Calculated properties

With PET-MAD-S 1.6 (machine-learned potential), we obtain for orthorhombic Al₃GaInAs₅ (Imm2) a volume of 23.9 Å³/atom.
In experiments on unstrained LiLa2RuO6 (P21/c), the volume is 12.20 Å³/atom (diffraction). With MACE-MPA-0 (machine-learned potential), we obtain for double perovskite LiLa<sub>2</sub>RuO<sub>6</sub> ([010] axis strained uniaxially by +1.5%) (remark: not the ground state) a volume of 12.7 Å³/atom.
Calculations on TaWSe2Te2 (P-6m2) (-3% uniaxial strain along [1-100]) with rev-vdW-DF2 yield a density of states within about 0.2 eV of the Fermi level of 0.549 states/eV per atom, an energy relative to the unstrained cell of 9.046 meV/atom and a uniaxial stress, positive in tension of -3.929 GPa.
Calculations on AgAu5Sn2 (Pm) with PBE yield a volume of 20.0 Å³/atom.